First-principles data

DFT-PBEsol gives rhombohedral Cu₂Ni₂Co in R3m, No. 160 ((0001) biaxial strain, ε = -0.5%) a lattice constant a of 2.455 Å, a lattice constant c of 30.60 Å, a density of 9.469 g/cm³, a mean distance to the nearest neighbour of 2.439 Å, a shortest distance from Cu to its first shell of neighbours of 2.455 Å and a longest distance from Cu to its first shell of neighbours of 2.520 Å.

DFT (LDA) predicts that Mg4ScNbO8 in I-4 (remark: doubtful: it includes the strain energy of another functional's geometry) has a formation energy of -3.04 eV per atom.

DFT-PBEsol gives cubic Laves phase Al₂Sc (pressurized to 2.5 GPa) a lattice constant a of 7.466 Å, a density of 3.157 g/cm³, a mean distance to the nearest neighbour of 2.792 Å, a shortest distance from Sc to its first shell of neighbours of 3.095 Å, a longest distance from Sc to its first shell of neighbours of 3.233 Å and a change in volume of -2.535 %. When Al2Sc (Fd-3m) at ambient pressure is measured, the density is 3.017 g/cm³ (X-ray density). When Al2Sc (MgCu2 type, Fd-3m) at ambient pressure is measured, a = 7.579 Å.

rVV10 predicts that tetragonal Co₂Sr₂O₅ in P4/mmm, No. 123 has a density of states within about 0.2 eV of the Fermi level of 0.644 states/eV per atom, a spin polarisation near the Fermi level of -86.66 % and a largest spin moment on one atom of 2.134 μB. As measured, SrCoO2.5 (Ima2) has an ordered moment of 3.12 μB (for Co, give or take 0.13, the larger of two, on the octahedral site, at 10 K, by neutron diffraction, on a powder).

PET-OMat-S (machine-learned potential) predicts that Pb4Ti2Sb2O13 in Imm2 (-1.5% biaxial strain in the (100) plane) has a volume of 13.7 Å³ per atom.

DFT-PBE predicts that SiO2 in Fd-3m (-2.4% uniaxial strain along [001]) (remark: doubtful) has a hole mass (harmonic mean over directions) of 1.384 m_e.

PET-OMat-S (machine-learned potential) gives trigonal Mo₅WN₆ in P3̄m1, No. 164 a volume of 10.1 Å³ per atom.

DFT (LDA) predicts that rhombohedral Cu₃NiPt in R3m, No. 160 has a theoretical band gap of 0.00 eV.

PBE+D3 gives ceria (CeO₂) in Fm3̄m, No. 225 ((001) biaxial strain, ε = +1%) a volume of 13.6 Å³ per atom. Experiment gives unstrained CeO2 (Fm-3m) a volume of 13.18 Å³/atom (298 K, diffraction).

DFT-PBEsol gives monoclinic ZrPb₂GeN₄ in Cm, No. 8 ((100) biaxial strain, ε = -2%) a mean electron effective mass of 0.45 electron masses.

PET-MAD-S 1.6 (machine-learned potential) gives tetragonal MgTe₃ in P4̄2₁m, No. 113 ((001) biaxial strain, ε = -2%) a lowest optical phonon at the zone centre (negative if imaginary) of 19.83 cm⁻¹.

PW91 gives rock-salt MgO a volume of 9.8 Å³ per atom. When it is measured, the volume is 9.35 Å³/atom (300 K, diffraction).

PBE0@PBE gives hexagonal ordered BiIn₀.₅Ga₀.₅O₃ in P6̄m2, No. 187 (pressurized to 4.5 GPa) a theoretical band gap of 3.00 eV.

DFT-PBE predicts that CHfSiO6 in P1 has a hole mass (harmonic mean over directions) of 2.801 m_e.

BLYP predicts that rhombohedral TiIn₂SrO₆ in R32, No. 155 (in the SrLa₂TiO₆ lattice) has a mean electron effective mass of 0.41 electron masses.

PW91 predicts that calcite-type TiBO₃ has a density of states within about 0.2 eV of the Fermi level of 0.613 states/eV per atom, a spin polarisation near the Fermi level of 100 % and a largest spin moment on one atom of 0.929 μB.

HSE06@PBE gives 4H-ZnS in P63mc (+1.6% biaxial strain in the (0001) plane) a theoretical smallest direct gap of 3.020 eV. In the lab, unstrained ZnS (4H, P63mc) shows a band gap of 3.85 eV.

PW91 predicts that monoclinic Sn₂Cu₃Ag₃ in Pm, No. 6 has a density of states within about 0.2 eV of the Fermi level of 0.251 states/eV per atom.

PBE+D3(BJ) gives monoclinic SeS in P2, No. 3 (pressurized to 4.5 GPa) a lattice constant a of 4.854 Å, a lattice constant b of 3.758 Å, a lattice constant c of 6.606 Å, a density of 4.590 g/cm³, a mean distance to the nearest neighbour of 2.225 Å and a longest distance from S to its first shell of neighbours of 2.324 Å. When SeS (phase not stated) at ambient pressure is measured, the density is 3.056 g/cm³ (273 K).

DFT-PBEsol predicts that cubic Cs₄SeS₄ in P4̄3m, No. 215 ((111) biaxial strain, ε = +1.5%) has a volume of 37.3 Å³ per atom.

DFT-PBEsol predicts that ThCr2Si2-type Co₂LaP₂ (without spin polarization) has a volume of 15.5 Å³ per atom.

DFT-PBEsol predicts that B2 AlNi ((001) biaxial strain, ε = +1%) (remark: without LO-TO splitting) has a highest zone-center phonon frequency of 301 cm⁻¹.

DFT (r2SCAN) gives cubic TlSr in Pm3̄m, No. 221 a volume of 33.7 Å³ per atom. Experiment gives TlSr (Pm-3m) a volume of 32.92 Å³/atom (diffraction).

r2SCANh predicts that rhombohedral SnCrTe₃ in R3̄, No. 148 has a largest spin moment on one atom of 3.421 μB.